{"formula": "cubic Ir7Sn", "sg": "No. 225", "case": "uniaxial strain ∥ [110]: +2.4%", "xc": "DFT (r2SCAN)", "mass per unit volume [g/cm³]": 20.22, "mean nearest-neighbour distance [Å]": 2.753, "shortest Ir–X distance (X in the first shell) [Å]": 2.753, "longest center-to-vertex distance in the Ir coordination polyhedron [Å]": 2.826, "mean transverse strain ε_trans [%]": -0.625}
{"formula": "monoclinic Ba4O7SW2", "sg": "No. 12", "xc": "mBEEF", "remark": "doubtful: it includes the strain energy of another functional's geometry", "formation energy [eV/atom]": -2.3}
{"formula": "tetragonal K2O7PbTa2", "sg": "No. 139", "xc": "DD-RSH-CAM", "calculated band-gap energy [eV]": 4.5}
{"formula": "cubic RuSn2", "sg": "No. 225", "xc": "rSCAN", "DOS within ~0.2 eV of E_F [states/eV per atom]": 0.811, "mean magnitude of the group velocity on the Fermi surface [10⁵ m/s]": 5.418}
{"formula": "triclinic C14H30Cl2N4O8", "sg": "No. 1", "xc": "rVV10", "lowest ω_opt(Γ) (< 0 if imaginary) [cm-1]": 22.82}
{"formula": "ReCl6", "sg": "P-31m", "case": "-2% biaxial strain in the (0001) plane", "xc": "rev-vdW-DF2", "cell volume per atom [A^3/atom]": 23}
{"formula": "monoclinic Cl4Cs2O2U", "sg": "No. 12", "case": "+4.5% (010) biaxial strain", "xc": "DFT (r2SCAN)", "remark": "without LO-TO splitting", "highest Γ-point phonon frequency [cm-1]": 905, "lab value": "unstrained Cl4Cs2O2U (C2/m): highest zone-centre phonon 922 cm⁻¹ (infrared spectroscopy)"}
{"formula": "orthorhombic CoIr2W", "sg": "No. 38", "xc": "vdW-DF2", "DOS within ~0.2 eV of E_F [states/eV per atom]": 0.678, "DOS spin polarization near E_F [%]": 5.42, "largest atomic spin magnetic moment [Bohr magnetons]": 0.692}
{"formula": "trigonal GaHSiSr", "sg": "No. 156", "case": "+2.4% (10-10) biaxial strain", "xc": "PBEsol+D3", "E_strained − E_unstrained [meV per atom]": 6.983, "average in-plane normal stress (+ tensile, − compressive) [GPa]": 2.480}
{"formula": "Ag2MgGeS4", "sg": "I-42m", "xc": "DFT (PBEsol)", "hole effective mass (harmonic mean over directions) [m_0]": 2.869}
{"formula": "K2UBr6", "sg": "Fm-3m", "xc": "TM", "largest atomic spin magnetic moment [Bohr magnetons]": 2.111}
{"formula": "monoclinic Nb2PtTe6", "sg": "No. 12", "xc": "r²SCAN+D3(BJ)", "mass per unit volume [g/cm³]": 8.019, "mean nearest-neighbour distance [Å]": 2.722, "a-axis lattice constant [Å]": 14.28, "length of lattice vector b [Å]": 3.714, "lattice parameter c [Å]": 9.244, "β (conventional cell) [deg]": 104.4}
{"formula": "tetragonal NbO8VY2", "sg": "No. 119", "xc": "PET-OMAD-S (machine-learned potential)", "cell volume per atom [A^3/atom]": 14}
{"formula": "monoclinic Sc6Se5", "sg": "No. 12", "xc": "hybrid DFT (HSE06)", "cell volume per atom [A^3/atom]": 21}
{"formula": "cubic LaO3Ti", "xc": "SCAN", "formation energy [eV/atom]": -3.6}
{"formula": "WMoN2", "sg": "P-6m2", "case": "on the lattice of NbMoN2", "xc": "DFT-LDA", "DOS within ~0.2 eV of E_F [states/eV per atom]": 0.552, "mean magnitude of the group velocity on the Fermi surface [10⁵ m/s]": 5.908}
{"formula": "Ta3Cr2", "sg": "I4/mmm", "case": "+3.6% biaxial strain in the (001) plane", "xc": "DFT (r2SCAN)", "a-axis lattice constant [Å]": 3.226, "lattice parameter c [Å]": 15.35, "mass per unit volume [g/cm³]": 13.45, "mean nearest-neighbour distance [Å]": 2.701, "shortest Ta–X distance (X in the first shell) [Å]": 2.691, "longest center-to-vertex distance in the Ta coordination polyhedron [Å]": 3.226}
{"formula": "MnPt7", "sg": "I4/mmm", "xc": "SOGGA11", "remark": "doubtful: it includes the strain energy of another functional's geometry", "formation energy [eV/atom]": -0.2}
{"formula": "hexagonal BPt4U", "sg": "No. 191", "xc": "DFT-LDA", "remark": "doubtful: it includes the strain energy of another functional's geometry", "formation energy [eV/atom]": -0.4}
{"formula": "orthorhombic Al2Pt5Zn", "sg": "No. 65", "case": "using the Ni5ZnAl2 cell parameters", "xc": "DFT (r2SCAN)", "reflectance R at λ = 589 nm [%]": 54.14, "RI at 589 nm": 4.462, "k at 589 nm": 3.015, "RI at 193 nm": 1.892, "k at 193 nm": 1.740}
{"formula": "tetragonal CoNi4", "sg": "No. 87", "case": "sheared by +4.5% between the [110] and [001] axes", "xc": "EAM (force field)", "E_strained − E_unstrained [meV per atom]": 8.310, "shear stress [GPa]": 5.357}
{"formula": "rhombohedral SSn4Te3", "sg": "No. 160", "xc": "MACE-MPA-0 (machine-learned potential)", "Hill shear modulus [GPa]": 14.18, "E_Hill [GPa]": 36.38, "elastic stiffness c11 [GPa]": 49.61, "elastic stiffness c12 [GPa]": 15.62, "elastic stiffness c13 [GPa]": 22.47, "elastic stiffness c33 [GPa]": 32.95}
{"formula": "orthorhombic Ge2O8SiTi", "sg": "No. 47", "xc": "TPSS", "hole effective mass (harmonic mean over directions) [m_0]": 1.512}
{"formula": "hexagonal AsSc", "sg": "No. 194", "xc": "DFT (PBEsol)", "cell volume per atom [A^3/atom]": 21, "lab value": "AsSc (Fm-3m): volume 20.39 Å³/atom (diffraction)"}